DFT results

Within DFT-r2SCAN, monoclinic Li$_2$VF$_5$ [C2/c] is found to have a largest spin moment on one atom of 1.870 μB.
Within DFT-PBE, cubic Co$_{12}$Ni$_8$B$_6$Sb$_3$ [Fm$\bar{3}$m] is found to have a largest spin moment on one atom of 1.140 μB.
monoclinic H$_4$MnO$_2$BrCl [Cm] (ε_[010] = +1%, uniaxial) was studied in DFT-r2SCAN, where its largest spin moment on one atom equals 4.562 μB.
orthorhombic KEuCo$_4$P$_4$ [Cmmm] was studied in PBE+U, where its largest spin moment on one atom equals 6.730 μB.
Eu6CdIn [P-6m2] was studied in DFT-PBEsol, where its largest spin moment on one atom equals 7.009 μB.
Within PBE+U, monoclinic FeNi$_3$Ge$_2$O$_8$ [P2$_1$/c] is found to have a largest spin moment on one atom of 3.740 μB.
Within PBE+U, rhombohedral SrCo$_2$HfO$_6$ [R$\bar{3}$c] is found to have a largest spin moment on one atom of 2.970 μB.
Measurements on InCrO3 (Pnma) find an ordered moment of 2.5 μB (for Cr, at 1.5 K, by neutron diffraction, on a polycrystal). Within DFT-r2SCAN, rhombohedral InCrO$_3$ [R3c] ((11$\bar{2}$0) in-plane biaxial strain of +2%) is found to have a largest spin moment on one atom of 2.869 μB.
Within PBE+U, K2Fe2ZnO4 [C2/c] is found to have a largest spin moment on one atom of 3.650 μB.
Gd2Pd3Ge2 [Pmma] was studied in PBE+U, where its largest spin moment on one atom equals 6.940 μB.
Within DFT-PBEsol, cubic Ti$_3$Ag [Pm$\bar{3}$m] ((001) in-plane biaxial strain of -1%) (remark: doubtful: differences from other cells or methods may come from unequal k-meshes, smearings or other settings) is found to have a largest spin moment on one atom of 0.001 μB.
Within PBE+U, orthorhombic EuLa$_3$Pt$_5$As$_8$ [Amm2] is found to have a largest spin moment on one atom of 6.710 μB.
cubic LiMnF$_3$ [P2$_1$3] was studied in DFT-r2SCAN (remark: not the ground state), where its largest spin moment on one atom equals 4.617 μB.
Within DFT-r2SCAN, RbScV2O7 [P2/c] is found to have a largest spin moment on one atom of 0.000 μB.
Within DFT (LDA), orthorhombic MgMnSSe [Pmm2] (same cell size and shape as MgZnSSe) is found to have a largest spin moment on one atom of 4.647 μB.
monoclinic Rb$_2$V$_2$O$_5$F$_2$ [C2/c] was studied in DFT-r2SCAN, where its largest spin moment on one atom equals 0.000 μB.
In the lab, NiWO4 (P2/c) shows an ordered moment of 2.25 μB (for Ni, by neutron diffraction, on a single crystal). Within mBJ, wolframite nickel tungstate ((001) in-plane biaxial strain of +0.75%) is found to have a largest spin moment on one atom of 1.802 μB.
cubic Ti$_3$CrN$_4$ [Pm$\bar{3}$m] was studied in DFT-HSE06, where its largest spin moment on one atom equals 2.669 μB.
hexagonal CrBN$_2$ [P$\bar{6}$m2] was studied in rVV10 (remark: doubtful), where its largest spin moment on one atom equals 0.790 μB.
orthorhombic K$_4$FeNi$_3$F$_{12}$ [Cmmm] was studied in PBE+U, where its largest spin moment on one atom equals 3.770 μB.
Measurements on MnTe (NiAs type, P63/mmc) find an ordered moment of 5 μB (for Mn). Within DFT-PBE, MnTe [I-4m2] is found to have a largest spin moment on one atom of 4.011 μB.
tetragonal NaPtCoF$_6$ [P4$_2$nm] was studied in PBE+U, where its largest spin moment on one atom equals 2.760 μB.
Within DFT-r2SCAN, monoclinic Cs$_2$LiCo$_3$F$_{12}$ [C2/m] is found to have a largest spin moment on one atom of 3.220 μB.
Within DFT-PBE, rhombohedral Mn$_3$SeO$_6$ [R3] is found to have a largest spin moment on one atom of 4.708 μB.
Experiment gives NdCrO3 (Pnma) an ordered moment of 2.55 μB (for Cr, 4.2 K). cubic neodymium chromite [Pm$\bar{3}$m] was studied in SCAN, where its largest spin moment on one atom equals 2.849 μB.
orthorhombic KNaMnF$_4$ [Amm2] was studied in DFT (LDA), where its largest spin moment on one atom equals 4.768 μB.
rhombohedral Ca$_3$Ni$_7$B$_2$ [R$\bar{3}$m] was studied in DFT-PBE, where its largest spin moment on one atom equals 0.000 μB.
A two-dimensional structure of VSSe (isotropic in-plane strain of +1%) was studied in DFT-PBE, where its largest spin moment on one atom equals 0.928 μB, its energy relative to the unstrained cell equals 1.996 meV/atom and its mean in-plane stress, positive in tension equals 1.161 N/m.
Within DFT-PBE, tetragonal EuCo$_2$Ge$_2$ [I4/mmm] is found to have a largest spin moment on one atom of 6.463 μB.
LaYFe2O6 [Pmc21] was studied in PBE+U, where its largest spin moment on one atom equals 4.210 μB.
tetragonal RbCuMnS$_2$ [I$\bar{4}$m2] ((001) in-plane biaxial strain of -4.5%, no out-of-plane cell relaxation) was studied in mBJ, where its largest spin moment on one atom equals 4.230 μB.
Within revPBE, Mn2ZrTiO6 [R3] is found to have a largest spin moment on one atom of 4.209 μB.